DFT results

## η2-CuAl [C2/m]
r2SCAN results
lattice constant a: 11.96 Å
lattice constant b: 4.066 Å
lattice constant c: 6.854 Å
density: 5.497 g/cm³
mean distance to the nearest neighbour: 2.447 Å
β of the conventional cell: 124.9 °
experiment: density 5.31 g/cm³ (η)

## orthorhombic In5P2As3 [Imm2], under biaxial strain of -0.75% in the (010) plane
r2SCAN results
lattice constant a: 4.231 Å
lattice constant b: 21.43 Å
lattice constant c: 5.975 Å
density: 5.277 g/cm³
mean distance to the nearest neighbour: 2.583 Å
shortest distance from In to its first shell of neighbours: 2.559 Å

## orthorhombic Hg2CdTe3 [Imm2], under biaxial strain of +2.4% in the (001) plane
PBEsol results
lattice constant a: 4.721 Å
lattice constant b: 14.14 Å
lattice constant c: 6.278 Å
density: 7.102 g/cm³
mean distance to the nearest neighbour: 2.831 Å
shortest distance from Cd to its first shell of neighbours: 2.829 Å

## trigonal ZnPbTe2 [P3m1]
PBEsol results
lattice constant a: 4.238 Å
lattice constant c: 21.32 Å
density: 7.929 g/cm³
mean distance to the nearest neighbour: 2.967 Å

## rhombohedral NiCoSi4 [R-3m], under biaxial strain of -1% in the (0001) plane
r2SCAN results
lattice constant a: 3.730 Å
lattice constant c: 18.61 Å
density: 5.111 g/cm³
mean distance to the nearest neighbour: 2.284 Å
shortest distance from Ni to its first shell of neighbours: 2.305 Å
longest distance from Ni to its first shell of neighbours: 2.347 Å

## cubic double perovskite Sr2MgTeO6 [Fm-3m]
r2SCAN results
lattice constant a: 7.922 Å
density: 5.653 g/cm³
mean distance to the nearest neighbour: 2.104 Å

## rhombohedral Co7Rb4Ge2 [R-3m]
PBE results
lattice constant a: 6.180 Å
lattice constant c: 29.29 Å

## β-tridymite SiO2 [P63/mmc]
PBE results
lattice constant a: 5.279 Å
lattice constant c: 8.616 Å
density: 1.919 g/cm³
mean distance to the nearest neighbour: 1.616 Å
experiment: a = 5, c = 8.26 Å (α-tridymite (hexagonal), high-temperature hexagonal form), density 2240 kg/m³ (β-tridymite, high-temperature form)

## monoclinic HfSi2N4 [Pm], at 10 GPa
PBEsol results
lattice constant a: 7.798 Å
lattice constant b: 3.026 Å
lattice constant c: 8.203 Å
density: 6.229 g/cm³
mean distance to the nearest neighbour: 1.773 Å
mean distance from the Hf site to its 4 nearest neighbours: 2.014 Å

## tetragonal PbLi2GeSe4 [I-4]
PBEsol results
lattice constant a: 6.018 Å
lattice constant c: 12.01 Å
density: 4.653 g/cm³
mean distance to the nearest neighbour: 2.496 Å

## orthorhombic WTiO5 [Pmn21]
PBEsol results
lattice constant a: 3.792 Å
lattice constant b: 3.852 Å
lattice constant c: 12.56 Å
density: 5.644 g/cm³
mean distance to the nearest neighbour: 1.814 Å

## monoclinic Sn2CoCaO6 [C2/c]
PBE+U results
lattice constant a: 10.62 Å
lattice constant b: 9.328 Å
lattice constant c: 5.359 Å
β of the conventional cell: 93.10 °

## trigonal VWS2Te2 [P3m1]
PBE+D3(BJ) results
lattice constant a: 3.326 Å
lattice constant c: 12.59 Å
density: 7.625 g/cm³
mean distance to the nearest neighbour: 2.489 Å
shortest distance from V to its first shell of neighbours: 2.340 Å
longest distance from V to its first shell of neighbours: 2.340 Å

## monoclinic AlIn3PAs3 [Pm]
PBEsol results
lattice constant a: 5.926 Å
lattice constant b: 4.194 Å
lattice constant c: 8.381 Å
density: 5.000 g/cm³
mean distance to the nearest neighbour: 2.508 Å
β of the conventional cell: 90.09 °

## orthorhombic ZnMgGeO4 [I212121], +1.2% axial strain in the [010] direction
PBE results
lattice constant a: 6.758 Å
lattice constant b: 7.225 Å
lattice constant c: 7.228 Å
density: 4.259 g/cm³
mean distance to the nearest neighbour: 1.841 Å
shortest distance from Mg to its first shell of neighbours: 1.982 Å

## hexagonal barium silicide [P6/mmm], at 1 GPa
PBEsol results
lattice constant a: 4.072 Å
lattice constant c: 4.961 Å
density: 4.510 g/cm³
mean distance to the nearest neighbour: 2.707 Å
shortest distance from Si to its first shell of neighbours: 2.351 Å
longest distance from Si to its first shell of neighbours: 2.351 Å
experiment: BaSi2 (P6/mmm) at ambient pressure: a = 4.39, c = 4.83 Å (diffraction); BaSi2 (orthorhombic BaSi2 type, Pnma) at ambient pressure: density 3.54 g/cm³

## tetragonal NaRbO [P4/nmm], at 6 GPa
PBEsol results
lattice constant a: 4.178 Å
lattice constant c: 6.223 Å
density: 3.804 g/cm³
mean distance to the nearest neighbour: 2.281 Å
shortest distance from Na to its first shell of neighbours: 2.106 Å
longest distance from Na to its first shell of neighbours: 2.106 Å

## trigonal VAg2OF5 [P31]
PBE+U results
lattice constant a: 5.565 Å
lattice constant c: 14.82 Å

## D022-Ga3Ti [I4/mmm], -3% axial strain in the [110] direction
PBE results
lattice constant a: 3.749 Å
lattice constant c: 8.874 Å
density: 6.848 g/cm³
mean distance to the nearest neighbour: 2.608 Å
shortest distance from Ti to its first shell of neighbours: 2.608 Å
longest distance from Ti to its first shell of neighbours: 2.904 Å
experiment: unstrained Ga3Ti (TiAl3 type (DO22), I4/mmm): a = 3.79 Å

## orthorhombic TiOHCl [Pmm2]
PBEsol results
lattice constant a: 2.964 Å
lattice constant b: 2.987 Å
lattice constant c: 5.431 Å
density: 3.464 g/cm³
mean distance to the nearest neighbour: 1.642 Å
shortest distance from H to its first shell of neighbours: 0.995 Å

## orthorhombic AlGaBN3 [Cmcm]
rev-vdW-DF2 results
lattice constant a: 2.906 Å
lattice constant b: 15.94 Å
lattice constant c: 5.218 Å
density: 4.110 g/cm³
mean distance to the nearest neighbour: 1.659 Å

## orthorhombic bismuth orthoniobate [Cmmm], at 4 GPa
PBEsol results
lattice constant a: 7.123 Å
lattice constant b: 7.182 Å
lattice constant c: 3.198 Å
density: 7.428 g/cm³
mean distance to the nearest neighbour: 2.021 Å
shortest distance from O to its first shell of neighbours: 1.921 Å
experiment: BiNbO4 (phase not stated) at ambient pressure: density 7.297 g/cm³ (from XRD lattice parameters)

## orthorhombic TiWO4 [Cmmm], at 7.5 GPa
PBEsol results
lattice constant a: 6.576 Å
lattice constant b: 6.792 Å
lattice constant c: 2.814 Å
density: 7.814 g/cm³
mean distance to the nearest neighbour: 1.950 Å
shortest distance from Ti to its first shell of neighbours: 1.948 Å

## monoclinic TiFeLiO4 [C2]
PBE results
lattice constant a: 5.516 Å
lattice constant b: 9.508 Å
lattice constant c: 3.841 Å
density: 4.011 g/cm³
mean distance to the nearest neighbour: 1.968 Å
β of the conventional cell: 134.1 °